DFT results

crystal, symmetry, method, remark, result, experiment
B20 MnSi, P213, r2SCAN+rVV10, -, spin magnetic moment of Mn 2.18 μ_B, "ordered moment = 0.4 μB (B20, for Mn, approximate, low-temperature helical phase)"
FeGe2, I4/mcm, BEEF-vdW, in its own antiferromagnetic order, magnetic moment per atom 0.0 Bohr magnetons per atom, -
spherocobaltite (cobalt(II) carbonate), -, rev-vdW-DF2, -, calculated energy gap 0.3 eV, -
w-indium(III) nitride, -, r2SCAN0, -, calculated energy gap 1.6 eV, "band gap = 0.7 eV (wurtzite, 298 K, approximate)"
BaY2ZnO5, Pnma, LDA, -, volume per atom 13 A^3/atom, volume = 13.81 Å³/atom (diffraction)
skutterudite CoAs3, Im-3, LDA, -, volume per atom 17 A^3/atom, volume = 17.20 Å³/atom (diffraction)
antifluorite rubidium sulphide, "Fm-3m, #225", r2SCAN0, -, calculated direct gap Eg^dir 4.17 eV, -
Ba(IO3)2·H2O, C2/c, HSE06, -, formation energy from the elements -1.0 eV atom⁻¹, formation enthalpy = -1322 kJ/mol for BaH2I2O7 (compiled standard thermodynamic table)
spinel mercury chromium selenide, -, optB88-vdW, -, longitudinal sound velocity 3.89 km/s; shear-wave speed 1.87 km/s; θ_Debye 218 K, "Debye temperature = 540 K (spinel, high temperature range)"
NaLiHSiB3O8, P21/c, r2SCAN, -, elastic stiffness constant C33 131 GPa; elastic stiffness constant C44 33.8 GPa; elastic stiffness constant C66 30.0 GPa, -
B4C (tetraboron carbide), "Cm, #8", r2SCAN0, "of the electrons alone, at long wavelengths", refractive index n 2.52; double refraction 0.0296, "B4C (trigonal, R-3m): refractive index = 3.231 (at 589 nm)"
EuSe2 (europium diselenide), "I4/mcm, #140", r2SCAN, -, volume per atom 26 A^3/atom, -
NbCo3, P63mc, r2SCAN, -, magnetic moment per atom 1.2 Bohr magnetons per atom, "NbCo3 (C15, Fd-3m): saturation moment per atom = 0.128 μB"
CsCl-type ruthenium monoaluminide, -, "PET-OMAD, Reuss's bound at 300 K, on a structure that the potential relaxed and DFT didn't", -, B0 198 GPa, bulk modulus = 208 GPa
rhombohedral arsenic, -, r2SCAN+rVV10, -, unit cell dimension a 3.760 Å; lattice constant c 10.750 Å, "a = 3.75, c = 10.5 Å (A7, hexagonal axes)"
stephanite (Ag5SbS4), -, HSEsol, -, calculated direct gap Eg^dir 1.49 eV, band gap = 1.6 eV (stephanite)